First-principles data

- tetragonal Mn2Cu2AsSb (space group P4mm), +2.4% axial strain in the [001] direction: GGA-PBEsol (remark: not the ground state) a-axis length 3.749 Å, lattice constant c 6.474 Å, calculated density 7.915 g/cm³, average distance from each atom to its closest neighbor 2.538 Å, d_min(Mn–first shell) 2.430 Å, distance from Mn to its farthest first-shell neighbor 2.983 Å
- monoclinic GeSi2 (space group C2/m): GGA-PBE a-axis length 14.61 Å, unit-cell parameter b 3.921 Å, lattice constant c 9.376 Å, calculated density 3.313 g/cm³, average distance from each atom to its closest neighbor 2.387 Å, conventional-cell β 106.0 degrees
- VNbCN (space group P3m1): GGA-PBE a-axis length 2.948 Å, lattice constant c 5.270 Å, calculated density 7.113 g/cm³, average distance from each atom to its closest neighbor 2.121 Å, d_min(Nb–first shell) 2.186 Å, distance from Nb to its farthest first-shell neighbor 2.212 Å
- monoclinic Ga2In3Sb5 (space group Cm), -2.4% axial strain in the [100] direction: r²SCAN a-axis length 14.60 Å, unit-cell parameter b 4.530 Å, lattice constant c 11.06 Å, calculated density 5.642 g/cm³, average distance from each atom to its closest neighbor 2.712 Å, d_min(Ga–first shell) 2.644 Å
- orthorhombic Hf2SnBaO6 (space group Pmm2): r²SCAN a-axis length 4.144 Å, unit-cell parameter b 8.285 Å, lattice constant c 4.165 Å, calculated density 8.233 g/cm³, average distance from each atom to its closest neighbor 2.153 Å, d_min(O–first shell) 1.997 Å
- tetragonal VCrBiO6 (space group P42nm): PBE+U a-axis length 4.715 Å, lattice constant c 9.483 Å
- rutile SnO2 (space group P42/mnm): GGA-PBE a-axis length 4.828 Å, lattice constant c 3.238 Å, calculated density 6.632 g/cm³, average distance from each atom to its closest neighbor 2.089 Å [lab value: a = 4.738, c = 3.188 Å (rutile, 299 K, X-ray diffraction), density = 7 g/cm³ (tetragonal)]
- trigonal GeSiCSn (space group P3m1): GGA-PBEsol a-axis length 3.716 Å, lattice constant c 12.31 Å, calculated density 5.221 g/cm³, average distance from each atom to its closest neighbor 2.178 Å
- orthorhombic tridymite (SiO2) (space group C2221), +1.5% axial strain in the [100] direction: GGA-PBE a-axis length 5.109 Å, unit-cell parameter b 8.902 Å, calculated density 2.084 g/cm³, average distance from each atom to its closest neighbor 1.621 Å, d_min(Si–first shell) 1.616 Å, distance from Si to its farthest first-shell neighbor 1.627 Å [lab value: SiO2 (C2221): a = 5.034, b = 8.755, c = 8.212 Å (diffraction, on the paper's own axes); unstrained SiO2 (α-tridymite, C2221): density = 2.26 g/cm³ (natural mineral)]
- Ta2NbC3 (space group C2/m), +1.6% uniaxial strain along [001]: GGA-PBE a-axis length 16.40 Å, unit-cell parameter b 3.155 Å, lattice constant c 5.572 Å, calculated density 12.01 g/cm³, average distance from each atom to its closest neighbor 2.235 Å, d_min(Ta–first shell) 2.229 Å
- GeSi3O8 (space group Immm), -4.5% uniaxial strain along [010]: GGA-PBEsol a-axis length 5.545 Å, unit-cell parameter b 5.713 Å, lattice constant c 6.009 Å, calculated density 4.970 g/cm³, average distance from each atom to its closest neighbor 1.759 Å, d_min(Si–first shell) 1.719 Å
- cubic ZnCoRuSi (space group F-43m), pressurized to 6 GPa: GGA-PBE a-axis length 5.819 Å, calculated density 8.544 g/cm³, average distance from each atom to its closest neighbor 2.520 Å, average Ru-site bond length (8 nearest neighbors) 2.520 Å
- monoclinic AlGaInP3 (space group Cm), -0.5% axial strain in the [010] direction: GGA-PBEsol a-axis length 13.11 Å, unit-cell parameter b 3.929 Å, lattice constant c 5.610 Å, calculated density 3.869 g/cm³, average distance from each atom to its closest neighbor 2.384 Å, d_min(In–first shell) 2.515 Å
- Na4SiGeO6 (space group Cm), at 6 GPa: GGA-PBE a-axis length 6.080 Å, unit-cell parameter b 10.58 Å, lattice constant c 4.774 Å, calculated density 3.123 g/cm³, average distance from each atom to its closest neighbor 1.863 Å, d_min(Na–first shell) 2.223 Å
- orthorhombic Al2NiCo3 (space group Amm2): GGA-PBEsol a-axis length 3.903 Å, unit-cell parameter b 2.885 Å, lattice constant c 11.92 Å, calculated density 7.160 g/cm³, average distance from each atom to its closest neighbor 2.424 Å
- MgCd2Se3 (space group Immm): GGA-PBEsol a-axis length 3.948 Å, unit-cell parameter b 5.581 Å, lattice constant c 11.85 Å, calculated density 6.183 g/cm³, average distance from each atom to its closest neighbor 2.771 Å